Calculated properties

DFT-HSE06 gives LaAsO4 (space group I41/a) a computed width of the largest electronic gap close to EF of 6.353 eV and a computed E_LUMO − E_HOMO of 6.353 eV.

DFT-HSE06 predicts that monoclinic Ga4NP2As (space group No. 8) has a computed width of the largest electronic gap close to EF of 0.407 eV and a computed E_LUMO − E_HOMO of 0.407 eV.

SCAN gives a neutral N monovacancy (VN) (next to 2 Al and 4 Sc) in tetragonal ordered Sc0.8Al0.2N (space group No. 87) (30-atom supercell) a computed width of the largest electronic gap close to EF of 0.459 eV and a computed E_LUMO − E_HOMO of 0.000 eV.

As measured, Ga0.25Al0.75N (alloy, wurtzite, P63mc) has a band gap of 5.25 eV (film, 300 K, deep-UV photoluminescence). DFT-HSE06 gives triclinic ordered Ga0.25Al0.75N (space group No. 2) a computed width of the largest electronic gap close to EF of 4.546 eV and a computed E_LUMO − E_HOMO of 4.546 eV.

DFT-r2SCAN gives a Te-on-As substitution (TeAs) in monoclinic Ga3P2As (space group No. 12) (1 in every 6 substituted) a computed width of the largest electronic gap close to EF of 0.621 eV and a computed E_LUMO − E_HOMO of 0.000 eV.

DFT-HSE06 gives a Zn-on-In substitution (ZnIn) (site 3 of 3) in rhombohedral AlGa3In3P7 (space group No. 160) (1 in every 9 substituted) a computed width of the largest electronic gap close to EF of 1.722 eV and a computed E_LUMO − E_HOMO of 0.000 eV.

HSE06+D3(BJ) predicts that a neutral Se monovacancy (VSe) (site 3 of 4) in hexagonal ordered Ga0.75Al0.25Se (space group No. 186) (48-atom supercell) has a computed width of the largest electronic gap close to EF of 0.909 eV and a computed E_LUMO − E_HOMO of 0.909 eV.

rVV10 predicts that B substituting for N in AgNCO (space group P21/m) (1 in 12) has a computed width of the largest electronic gap close to EF of 2.154 eV and a computed E_LUMO − E_HOMO of 0.391 eV.